{"compound": "Rb₂MoS₄", "space_group": "Pnma", "system": "(1 1 1) surface", "method": "r²SCAN+rVV10", "E_surf [J/m²]": 0.27}
{"compound": "Er₃Fe₂Si₃", "space_group": "Cmcm", "method": "GGA-PBEsol", "average volume per atom [Å³ per atom]": 17.1}
{"compound": "TlGaO3", "space_group": "Pnma", "system": "no spin", "method": "r²SCAN+U", "heat of formation [eV per atom]": -1.49}
{"compound": "24R-SiC", "method": "HSE", "calculated minimum direct band gap [eV]": 3.80, "expt.": "SiC (cubic, F-43m): smallest direct gap = 6.0 eV (300 K)"}
{"compound": "Mg₂RuO₄", "space_group": "P4₁22", "method": "r²SCAN", "theoretical density [g/cc]": 4.70, "formation energy with respect to competing phases [meV/atom]": 36, "E_coh [eV per atom]": 5.19}
{"compound": "CaMnC", "space_group": "P4/nmm", "system": "double counting: following, kelvin: 600", "method": "r²SCAN+DMFT at 600 K", "relative DMFT spectral weight of the magnetic ions at the poorer gap edge (taken as 0 for no gap or a gap set by a wide band) [%]": 0.00}
{"compound": "Ruddlesden–Popper Sr₄V₃O₁₀", "method": "r²SCAN", "bulk modulus [GPa]": 170}
{"compound": "NaLiFe₂Si₄O₁₂", "space_group": "C2", "method": "r²SCAN+U", "site magnetic moment (max.) [μ_B]": 4.01, "μ_0M [T]": 0.00, "FM stabilisation energy against the most favourable competing order [meV per magnetic atom]": -7}
{"compound": "Co₂Sn", "space_group": "Cmcm", "system": "(0 1 1) surface", "method": "r²SCAN", "E_surf [J/m²]": 0.57}
{"compound": "rock salt MnO", "space_group": "Fm-3m", "method": "spin-polarised G0W0 from HSE06 (with PBEsol+U's spin-orbit coupling added)", "energy separation between spin-up and spin-down conduction band minima from one-shot GW on HSE06 with spin-orbit interaction [eV]": 0.00, "fundamental gap from one-shot GW on top of HSE06 including spin–orbit effects [eV]": 3.71, "onset of unoccupied d states measured from E_C (G0W0+SOC, HSE06 starting point) [eV]": 2.02}
{"compound": "ThMg₂Si₂", "space_group": "P4/mmm", "method": "r²SCAN", "bulk modulus [GPa]": 85}
{"compound": "Hf₂Co₁₇", "space_group": "R-3m", "method": "r²SCAN with spin-orbit coupling, self-consistent", "MCA constant K from self-consistent r2SCAN calculations [MJ/m³]": 0.50, "magnetocrystalline anisotropy energy per magnetic site in r2SCAN with self-consistent spin-orbit coupling [meV]": 0.042}
{"compound": "MnHf₈Te₆", "space_group": "Pmmn", "method": "r²SCAN+rVV10", "theoretical density [g/cc]": 10.05, "formation energy with respect to competing phases [meV/atom]": 12, "E_coh [eV per atom]": 5.49, "density of states at the Fermi level [per eV per atom]": 0.48}
{"compound": "CaMnBi₂", "space_group": "P4/nmm", "method": "r²SCAN", "heat of formation [eV per atom]": -0.51}
{"compound": "RbGe", "space_group": "P-43n", "method": "r²SCAN", "theoretical density [g/cc]": 3.61, "formation energy with respect to competing phases [meV/atom]": -117, "E_coh [eV per atom]": 2.59, "expt.": "density = 3.63 g/cm³ (cubic)"}
{"compound": "BaMn2Ge2", "space_group": "I4/mmm", "method": "r²SCAN", "shear modulus G [GPa]": 46, "Young's modulus (Y) [GPa]": 109}
{"compound": "YZr5N6", "space_group": "P-3m1", "method": "r²SCAN", "magnetization M [μB/atom]": 0.00}
{"compound": "BaNiH₄", "space_group": "Cmcm", "method": "r²SCAN", "average E_des (full H₂ desorption) [eV per molecule]": 1.26, "maximum mass loss as H₂ [%]": 2.02}
{"compound": "LiMgPtGe", "space_group": "F-43m", "method": "the RPA on formation and cohesion (on r²SCAN's orbitals)", "RPA cohesive energy [eV per atom]": 3.67, "ACFDT-RPA formation energy [eV per atom]": -0.61}
{"compound": "MnPtF₆", "space_group": "R-3", "method": "r²SCAN+U", "theoretical density [g/cc]": 5.71, "formation energy with respect to competing phases [meV/atom]": -39, "expt.": "density = 5.64 g/cm³ (LiSbF6 type, powder)"}
{"compound": "CaLa₂S₄", "space_group": "I-42d", "method": "HSE", "average volume per atom [Å³ per atom]": 23.4}
{"compound": "Fe₃Co₄Ga", "space_group": "P4/mmm", "method": "derived from a Pourbaix diagram (r²SCAN, with tabulated energies of ions and oxides)", "maximum aqueous decomposition free energy per cobalt atom between −0.2 and 0.2 V at pH 14 [eV]": 1.001}
{"compound": "SrReO4", "space_group": "P21/c", "method": "r²SCAN", "magnetization M [μB/atom]": 0.00}
{"compound": "ilmenite NaNbO₃", "method": "r²SCAN", "heat of formation [eV per atom]": -2.74, "expt.": "NaNbO3 (Pbcm): formation enthalpy = -1315.9 kJ/mol, or -2.7277 eV/atom (298 K)"}